Pt3Ti4 [P4/mmm, tetragonal] | PBEsol | average volume per atom 16.5 Å^3/atom
L10 NiPd [P4/mmm] | r2SCAN | average volume per atom 12.9 Å^3/atom
orthorhombic TiYO3 | r2SCAN+U | average volume per atom 11.6 Å^3/atom [expt.: volume 11.55 Å³/atom (293 K, diffraction)]
lanthanum stannate pyrochlore | r2SCAN | average volume per atom 14.0 Å^3/atom
Al2Rh3La [P6/mmm, hexagonal] | r2SCAN | average volume per atom 17.4 Å^3/atom
Cs2LiPS4 [C2/c] | r2SCAN | average volume per atom 31.1 Å^3/atom
ScCsO2 [P6_3/mmc, hexagonal] | r2SCAN | average volume per atom 16.1 Å^3/atom
BiAg2Cs [R-3m, rhombohedral] | r2SCAN | average volume per atom 35.9 Å^3/atom
BiTlF4 [P2_1/m, monoclinic] | r2SCAN+rVV10 | average volume per atom 15.9 Å^3/atom
Ga6CdHgAc2 [P-4m2, tetragonal] | PBEsol | average volume per atom 22.0 Å^3/atom
Mo2SrP2 [I4/mmm, tetragonal] | r2SCAN | average volume per atom 19.7 Å^3/atom
Cu2RbCsSe2 [P2_1/m, monoclinic] | r2SCAN+rVV10 | average volume per atom 33.6 Å^3/atom
ordered ZnTe0.5Se0.5 [R3m, rhombohedral] | r2SCAN+rVV10 | average volume per atom 25.2 Å^3/atom
Ca2ScVO6 [R3] | r2SCAN | average volume per atom 11.6 Å^3/atom
SnLi [Pm-3m, cubic] | r2SCAN | average volume per atom 20.1 Å^3/atom [expt.: SnLi (P2/m): volume 20.53 Å³/atom (diffraction)]
vacancy-ordered double perovskite cesium zirconium chloride | r2SCAN+rVV10 | average volume per atom 30.5 Å^3/atom [expt.: volume 31.31 Å³/atom (diffraction)]
LiBeSi [P-6m2] | r2SCAN | average volume per atom 12.8 Å^3/atom
NiAuSn2 [P63/mmc], no spin | r2SCAN | average volume per atom 19.9 Å^3/atom
Ga3Po2Br5 [P1, triclinic] | r2SCAN+rVV10 | average volume per atom 33.3 Å^3/atom
InCu4Ca [F-43m, cubic] | r2SCAN | average volume per atom 15.5 Å^3/atom
ZnLi2O2 [P-4m2, tetragonal] | r2SCAN+D4 | average volume per atom 9.3 Å^3/atom
InMgLi [I4mm, tetragonal] | r2SCAN | average volume per atom 20.5 Å^3/atom
SnPdLi2 [F-43m, cubic] | r2SCAN | average volume per atom 16.0 Å^3/atom
Sn2Cs2BrCl5 [P2_1/c, monoclinic] | r2SCAN+rVV10 | average volume per atom 34.0 Å^3/atom